{"compound": "ε-Bi2O3", "space_group": "No. 56", "method": "PBE+D3(BJ)", "crystal density [g/cc]": 8.870, "mean NN distance [Å]": 2.142, "a [Å]": 4.848, "c [Å]": 5.641, "mean Bi-site bond distance (CN = 3) [Å]": 2.188, "experiment": "a = 4.955, b = 12.73, c = 5.585 Å (293 K, diffraction, on the paper's own axes); Bi2O3 (α (bismite), P21/c): density 9.371 g/cm³ (298 K, X-ray density)"}
{"compound": "In3GaAl2As6", "space_group": "No. 156", "method": "DFT-PBEsol", "crystal density [g/cc]": 4.981, "mean NN distance [Å]": 2.520, "a [Å]": 4.157, "c [Å]": 20.44, "mean As-site bond distance (CN = 4) [Å]": 2.550}
{"compound": "SnFeGe", "space_group": "No. 46", "system": "collinear AFM, moments changing sign from one (110) plane to the next", "method": "DFT-PBE", "crystal density [g/cc]": 8.117, "mean NN distance [Å]": 2.640}
{"compound": "Cu2CdO4", "space_group": "No. 141", "method": "DFT (LDA)", "crystal density [g/cc]": 6.210, "mean NN distance [Å]": 1.869, "a [Å]": 5.429, "c [Å]": 11.01, "mean Cd-site bond distance (CN = 4) [Å]": 2.153}